Computed values

monoclinic SmSb3Se6 [P21/m]; r2SCAN+rVV10; bulk modulus: 29 GPa
orthorhombic InTe2 [Cmcm]; r2SCAN+rVV10; average volume per atom: 31 A^3/atom
scheelite-type lead tungstate [I41/a]; HSE06; calculated min. direct gap: 4.44 eV; bandgap calculated with spin–orbit coupling (SOC): 4.07 eV; vs expt.: band gap 3.9 eV (scheelite), optical gap 4.2 eV (room-temperature reflectance maximum)
L12 scandium trialuminide, (221) slab; LDA; WF: 4.2 eV
beta-Ga2O3 [C2/m], (100) surface; band alignment in G0W0 (on r2SCAN's bands); ionization energy (G0W0): 8.75 eV; G0W0 electron affinity: 3.82 eV; vs expt.: electron affinity 4 eV (single crystal, (100) face, photoemission spectroscopy)
monoclinic KAg7P8O28 [C2]; r2SCAN; modulus of rigidity (G): 27 GPa; tensile modulus: 71 GPa
triclinic RhHf15C8N8 [P1], (001) slab; r2SCAN; surface energy: 2.0 J m⁻²
orthorhombic MnSI [Pmmn]; r2SCAN+rVV10; exfoliation energy per unit area: 16.0 meV/Å^2; non-dispersion part of the exfoliation energy: 3.27 meV/Å^2